First-principles data

B2PAs [I-42d]
functional: PET-OMAD-S (machine-learned potential)
volume: 12.5 Å³/atom

Au2ZnSiTe4 [I-42m]
functional: PET-OMAD-S (machine-learned potential)
volume: 29.0 Å³/atom

Mg2Zn3Te5 [I-4m2], uniaxial strain ε = +1.5% along [110]
functional: PBEsol
volume: 30.1 Å³/atom

SrCaAg2Cu2Si4 [C222]
functional: r2SCAN
volume: 18.2 Å³/atom

SrCuGe3 [I4mm]
functional: SOGGA
volume: 19.3 Å³/atom

PdCoIn2 [Fm-3m]
functional: r2SCAN
volume: 16.7 Å³/atom

LaCu2Ag3 [P6/mmm]
functional: BLYP
volume: 20.8 Å³/atom

Pb2CdSSe2 [I4mm]
functional: HSE06
volume: 26.6 Å³/atom

M'-YTaO4 [P2/c], -1.5% biaxial strain in the (010) plane
functional: r2SCAN
volume: 12.1 Å³/atom
measured: unstrained YTaO4 (P2/c): volume 12.25 Å³/atom (diffraction)

NaSe [Cmce]
functional: LDA
volume: 22.2 Å³/atom

WNbC2 [R3m]
functional: TM
volume: 10.8 Å³/atom

HgCdTe2 [Cm]
functional: HSE06
volume: 35.3 Å³/atom